Simulation summary

Within HSE06, a (10-10)-oriented surface of MgYPd (space group P-62m, No. 189) (6.4 Å thick film) (remark: doubtful: it includes the strain energy of another functional's geometry) is found to have a surface energy of 1.18 J/m².

Within LDA, neutral interstitial Ge in Y8Ge3PS4 (space group R-3m, No. 166) (32-atom supercell) is found to have a density of states within about 0.4 eV of the Fermi level of 0.266 states/eV per atom.

Within HSE06, Sb substituting for Ge in Zr5Ge3 (space group P63/mcm, No. 193) (1 in every 12 substituted) is found to have a substitution energy of 0.31 eV.

When TiSe2 (single layer, (1x1) normal phase, P-3m1) is measured, the band gap is 0.1 eV (monolayer, film, 300 K, ARPES). Within TM, a two-dimensional structure of TiSe2 (space group P63/mmc, No. 194) (1-layer) is found to have a calculated band gap of 0.00 eV.

Rh2PtIn (space group P4/mmm, No. 123) was studied in rMS-RPBEl, where its density of states within about 0.4 eV of the Fermi level equals 0.834 states/eV per atom.

Within LDA, Br substituting for Te (site 4 of 4) in In5Ga3Te4Se4 (space group Pm) (1 in 8) (remark: doubtful) is found to have a net spin moment of the cell of 0.282 μB and a largest spin moment on one atom of 0.026 μB.

A (001)-oriented surface of Cr4AlTe8 (space group F-43m, No. 216) (5.5 Å thick film) was studied in PBEsol+DMFT, where its largest lasting moment of a d shell in the paramagnet equals 3.470 μB and its largest instantaneous moment of a d shell equals 3.691 μB.

Zr3S2Se4 (space group C2/m, No. 12) was studied in SevenNet-0+D3(BJ) (machine-learned potential), where its volume equals 23.6 Å³ per atom.